compound; symmetry; system; method; remark; result; expt.
TiSiO4; P2; -; GGA-PBEsol; without LO-TO splitting; highest optical phonon frequency at Γ 1145 cm⁻¹; -
Sn2PbSSe2; P-3m1; -3.6% (11-20) biaxial strain, out-of-plane dimension fixed; GGA-PBEsol; -; mean in-plane normal stress in the tension-positive convention -5.799 GPa; -
CdI2-type MgCl2; -; biaxially strained by +1% in the (0001) plane; rVV10; -; atomic volume 22.6 Å³ per atom; unstrained MgCl2 (P-3m1): volume 22.68 Å³/atom (diffraction)
SnSi2 (tin silicide); Imm2; sheared by +2.25% between the [010] and [001] axes; PBE0@PBE; -; calculated E_gap 1.41 eV; -
MnFeNi2P2; Pmn21; +2% biaxial strain in the (001) plane; GGA-PBEsol; -; "cell length a 3.537 angstrom; b 5.647 angstrom; lattice constant c 6.549 angstrom; mass density 7.365 g/cm^3; average distance from each atom to its closest neighbor 2.176 angstrom; smallest first-neighbour distance of manganese 2.236 angstrom"; -
rock salt ScAs; Fm-3m; biaxially strained by -1% in the (001) plane; LDA; -; "DOS within ~0.2 eV of EF 0.138 states/eV per atom; strain-induced change in total energy 3.289 meV/atom; mean in-plane normal stress in the tension-positive convention -2.703 GPa"; -
MgBe2As2 (magnesium beryllium arsenide); P-3m1; -; r²SCAN; without LO-TO splitting; highest optical phonon frequency at Γ 486 cm⁻¹; -
SrSc2PbO6 (strontium scandium lead oxide); P4/mmm; -; GGA-PBEsol; -; heat of formation -2.44 eV per atom; -
Ca2AlTaO6; P4/mmm; -; SevenNet-l3i5 (machine-learned potential); -; minimum optical phonon frequency ω_min at the Γ point (imaginary modes negative) -60.00 cm⁻¹; -
orthorhombic CrYO3; -; -; PBE+U; -; atomic volume 11.4 Å³ per atom; -
Fe2Co3Ni3; P4mm; -; GGA-PBE; -; "DOS within ~0.2 eV of EF 0.763 states/eV per atom; spin polarization near the Fermi level -57.14 %; maximum atom-resolved spin moment 2.678 Bohr magnetons"; -
hcp Rh; -; at 4.5 GPa; GGA-PBEsol; -; "DOS within ~0.2 eV of EF 1.575 states/eV per atom; average electron speed at the Fermi level 3.989 10⁵ m/s"; -
InCu7O4 (indium copper oxide); C2/m; biaxially strained by -3% in the (001) plane; GGA-PBEsol; -; minimum optical phonon frequency ω_min at the Γ point (imaginary modes negative) 31.60 cm⁻¹; -
HfPtS2Te2; Pm; +1% biaxial strain in the (001) plane; r2SCAN+rVV10; doubtful; DOS within ~0.2 eV of EF 0.090 states/eV per atom; -
GeBiInSe4; I-4m2; -; PET-OMat-S (machine-learned potential); -; atomic volume 26.7 Å³ per atom; -
GaInAsP; Cm; -; HSE06@PBE; -; calculated smallest direct gap 0.842 eV; -